{"compound": "InOBr (indium oxide bromide)", "space_group": "Pmmn", "system": "substitutional sulfur on the bromine site, 12.5% S-doped", "method": "r2SCAN+D3(BJ)", "computed maximum bandgap in the neighbourhood of the Fermi energy [eV]": 1.319, "computed highest occupied to lowest unoccupied eigenvalue gap [eV]": 1.051}
{"compound": "ordered Al1.5Ga0.5O3", "space_group": "R3", "system": "substitutional tin on the aluminum site (site 2 of 3), 16.7% Sn-doped", "method": "r²SCAN", "computed maximum bandgap in the neighbourhood of the Fermi energy [eV]": 2.560, "computed highest occupied to lowest unoccupied eigenvalue gap [eV]": 0.000, "experimental value": "Al1.5Ga0.5O3 (alloy, R-3c): band gap = 7.88 eV (film, XPS energy-loss onset)"}
{"compound": "ordered AlAs0.25P0.75", "space_group": "P-43m", "system": "neutral arsenic on the aluminum site, calculated in a cell of 32 atoms", "method": "GGA-PBE", "computed maximum bandgap in the neighbourhood of the Fermi energy [eV]": 0.575, "computed highest occupied to lowest unoccupied eigenvalue gap [eV]": 0.200}
{"compound": "ordered NaLiTe0.5Se0.5", "space_group": "R3m", "system": "substitutional zinc on the sodium site (next to 6 Li, 1 Se and 3 Te), 12.5% Zn-doped", "method": "PBE0", "computed maximum bandgap in the neighbourhood of the Fermi energy [eV]": 2.277, "computed highest occupied to lowest unoccupied eigenvalue gap [eV]": 0.000}
{"compound": "ordered Ge0.5Si0.5O2", "space_group": "P-421m", "system": "substitutional tin on the germanium site, 1 out of 4", "method": "HSE06@PBE", "computed maximum bandgap in the neighbourhood of the Fermi energy [eV]": 4.763, "computed highest occupied to lowest unoccupied eigenvalue gap [eV]": 4.763}
{"compound": "Al5GaAs6", "space_group": "Pmm2", "system": "substitutional selenium on the arsenic site (site 3 of 4), 8.33% Se-doped", "method": "GGA-PBE", "computed maximum bandgap in the neighbourhood of the Fermi energy [eV]": 1.067, "computed highest occupied to lowest unoccupied eigenvalue gap [eV]": 0.000}
{"compound": "ordered AlP0.5As0.5", "space_group": "Cm", "system": "biaxially strained by -3.6% in the (11-20) plane ({110} in cubic notation)", "method": "PBE+D3(BJ)", "computed maximum bandgap in the neighbourhood of the Fermi energy [eV]": 0.820, "computed highest occupied to lowest unoccupied eigenvalue gap [eV]": 0.820}
{"compound": "ordered AgGaTe0.5Se1.5", "space_group": "Fmm2", "system": "substitutional lead on the gallium site, 1 out of 8", "method": "r2SCAN+rVV10", "computed maximum bandgap in the neighbourhood of the Fermi energy [eV]": 0.254, "computed highest occupied to lowest unoccupied eigenvalue gap [eV]": 0.000}
{"compound": "Ga3P2Sb", "space_group": "I-4m2", "system": "neutral antimony on the phosphorus site, calculated in a cell of 30 atoms", "method": "GGA-PBEsol", "computed maximum bandgap in the neighbourhood of the Fermi energy [eV]": 0.509, "computed highest occupied to lowest unoccupied eigenvalue gap [eV]": 0.509, "experimental value": "Ga3P2Sb (alloy, F-43m): band gap = 1.7 eV (film, spectroscopic ellipsometry)"}
{"compound": "Zr3Ge3N8", "space_group": "C2", "method": "HSEsol", "computed maximum bandgap in the neighbourhood of the Fermi energy [eV]": 2.661, "computed highest occupied to lowest unoccupied eigenvalue gap [eV]": 2.661}
{"compound": "ordered ZnGe0.25Si0.75N2", "space_group": "P-4", "method": "HSE06@PBE", "computed maximum bandgap in the neighbourhood of the Fermi energy [eV]": 4.430, "computed highest occupied to lowest unoccupied eigenvalue gap [eV]": 4.430}
{"compound": "α-trisilicon tetranitride", "method": "r²SCAN", "computed maximum bandgap in the neighbourhood of the Fermi energy [eV]": 5.302, "computed highest occupied to lowest unoccupied eigenvalue gap [eV]": 5.302, "experimental value": "optical gap = 5.6 eV (powder, diffuse reflectance edge)"}
{"compound": "ordered Si0.5Ge2.5N4", "space_group": "Pm", "method": "GGA-PBE", "computed maximum bandgap in the neighbourhood of the Fermi energy [eV]": 2.269, "computed highest occupied to lowest unoccupied eigenvalue gap [eV]": 2.269}
{"compound": "KCl (muriate of potash)", "system": "substitutional selenium on the chlorine site, 1 out of 16", "method": "GGA-PBEsol", "computed maximum bandgap in the neighbourhood of the Fermi energy [eV]": 3.772, "computed highest occupied to lowest unoccupied eigenvalue gap [eV]": 0.000, "experimental value": "undoped KCl (NaCl type, Fm-3m): band gap = 8.5 eV"}
{"compound": "ordered Ga1.5Al0.5O3", "space_group": "Cm", "system": "neutral oxygen-site vacancy (site 2 of 6), calculated in a cell of 30 atoms", "method": "vdW-DF-cx", "computed maximum bandgap in the neighbourhood of the Fermi energy [eV]": 2.799, "computed highest occupied to lowest unoccupied eigenvalue gap [eV]": 2.799, "experimental value": "Ga1.5Al0.5O3 (alloy, monoclinic beta, C2/m): band gap = 5.15 eV (film, XPS energy loss onset)"}
{"compound": "SnZnCdO4", "space_group": "Imma", "system": "neutral zinc-site vacancy, calculated in a cell of 28 atoms", "method": "HSE", "computed maximum bandgap in the neighbourhood of the Fermi energy [eV]": 1.598, "computed highest occupied to lowest unoccupied eigenvalue gap [eV]": 0.000, "total spin moment ms of the cell [μB]": 2, "maximum local spin moment [μB]": 0.384}
{"compound": "TiRb4Se4", "space_group": "P-43m", "system": "neutral titanium-site vacancy, calculated in a cell of 36 atoms", "method": "HSE", "computed maximum bandgap in the neighbourhood of the Fermi energy [eV]": 2.484, "computed highest occupied to lowest unoccupied eigenvalue gap [eV]": 0.700, "total spin moment ms of the cell [μB]": 4, "maximum local spin moment [μB]": 0.501}
{"compound": "ZrO2 (zirconium oxide)", "space_group": "P42/nmc", "system": "neutral oxygen-site vacancy, calculated in a cell of 24 atoms", "method": "GGA-PBEsol", "computed maximum bandgap in the neighbourhood of the Fermi energy [eV]": 2.810, "computed highest occupied to lowest unoccupied eigenvalue gap [eV]": 0.975, "experimental value": "undoped ZrO2 (tetragonal, P42/nmc): band gap = 5.8 eV"}
{"compound": "ordered AlP0.8As0.2", "space_group": "I-4", "method": "HSE06@PBE", "computed maximum bandgap in the neighbourhood of the Fermi energy [eV]": 2.243, "computed highest occupied to lowest unoccupied eigenvalue gap [eV]": 2.243}
{"compound": "γ-phosphorus(V) nitride", "system": "substitutional carbon on the nitrogen site (site 3 of 3), 1 out of 20", "method": "HSE06@PBE", "computed maximum bandgap in the neighbourhood of the Fermi energy [eV]": 2.045, "computed highest occupied to lowest unoccupied eigenvalue gap [eV]": 1.542, "total spin moment ms of the cell [μB]": 1, "maximum local spin moment [μB]": 0.199, "experimental value": "P3N5 (amorphous): optical gap = 5.1 eV (film, approximate value)"}
{"compound": "4H-zinc(II) sulfide", "system": "substitutional cadmium on the zinc site (site 1 of 2), 1 out of 16", "method": "HSE06@PBE", "computed maximum bandgap in the neighbourhood of the Fermi energy [eV]": 3.295, "computed highest occupied to lowest unoccupied eigenvalue gap [eV]": 3.295, "experimental value": "undoped ZnS (4H, P63mc): band gap = 3.85 eV"}
{"compound": "HfGeO4", "space_group": "I41/a", "method": "PBE0@PBE", "computed maximum bandgap in the neighbourhood of the Fermi energy [eV]": 6.747, "computed highest occupied to lowest unoccupied eigenvalue gap [eV]": 6.747}
{"compound": "Cd6Se5Te", "space_group": "R3", "method": "PBE+D3", "computed maximum bandgap in the neighbourhood of the Fermi energy [eV]": 0.601, "computed highest occupied to lowest unoccupied eigenvalue gap [eV]": 0.601}
{"compound": "InAl3O6", "space_group": "R3", "system": "Hg substituting for Al (site 2 of 3), 1 in 12", "method": "GGA-PBE", "computed maximum bandgap in the neighbourhood of the Fermi energy [eV]": 2.495, "computed highest occupied to lowest unoccupied eigenvalue gap [eV]": 0.000}
{"compound": "ordered Mg0.25Zn0.75O", "space_group": "P3m1", "system": "substitutional indium on the zinc site (site 2 of 3), 1 out of 12", "method": "GGA-PBEsol", "computed maximum bandgap in the neighbourhood of the Fermi energy [eV]": 0.763, "computed highest occupied to lowest unoccupied eigenvalue gap [eV]": 0.000, "experimental value": "Mg0.25Zn0.75O (alloy, P63mc): band gap = 3.83 eV (film, optical absorption)"}
{"compound": "Al5CuS8", "space_group": "F-43m", "system": "neutral aluminum-site vacancy (6-fold site), calculated in a cell of 28 atoms", "method": "PBE+D3", "computed maximum bandgap in the neighbourhood of the Fermi energy [eV]": 1.608, "computed highest occupied to lowest unoccupied eigenvalue gap [eV]": 0.000}
{"compound": "WO3 (tungstic oxide)", "space_group": "P-421m", "system": "substitutional niobium on the tungsten site, 1 out of 8", "method": "GGA-PBE", "computed maximum bandgap in the neighbourhood of the Fermi energy [eV]": 1.287, "computed highest occupied to lowest unoccupied eigenvalue gap [eV]": 0.000, "experimental value": "undoped WO3 (P21/c): band gap = 2.72 eV"}
{"compound": "ordered ZnSi0.5Ge0.5As2", "space_group": "I-4", "system": "neutral silicon on the germanium site, calculated in a cell of 40 atoms", "method": "HSE", "computed maximum bandgap in the neighbourhood of the Fermi energy [eV]": 1.639, "computed highest occupied to lowest unoccupied eigenvalue gap [eV]": 1.639}
{"compound": "LiF2H", "space_group": "R-3m", "method": "PBE+D3", "computed maximum bandgap in the neighbourhood of the Fermi energy [eV]": 8.134, "computed highest occupied to lowest unoccupied eigenvalue gap [eV]": 8.134}
{"compound": "GeSi3O8", "space_group": "C2/m", "system": "B substituting for Si (site 2 of 2), 1 in 9", "method": "vdW-DF", "remark": "doubtful: the moment doesn't fit the electron count, so bands are partly filled on this k-mesh", "computed maximum bandgap in the neighbourhood of the Fermi energy [eV]": 3.240, "computed highest occupied to lowest unoccupied eigenvalue gap [eV]": 0.000}
{"compound": "ordered InSe0.75S0.25", "space_group": "P3m1", "system": "neutral selenium on the indium site (site 3 of 4), calculated in a cell of 32 atoms", "method": "PBE+D3(BJ)", "remark": "doubtful: the moment doesn't fit the electron count, so bands are partly filled on this k-mesh", "computed maximum bandgap in the neighbourhood of the Fermi energy [eV]": 0.395, "computed highest occupied to lowest unoccupied eigenvalue gap [eV]": 0.000}
{"compound": "HfSSe", "space_group": "P3m1", "system": "substitutional tantalum on the hafnium site, 1 out of 9", "method": "GGA-PBE", "computed maximum bandgap in the neighbourhood of the Fermi energy [eV]": 0.302, "computed highest occupied to lowest unoccupied eigenvalue gap [eV]": 0.000}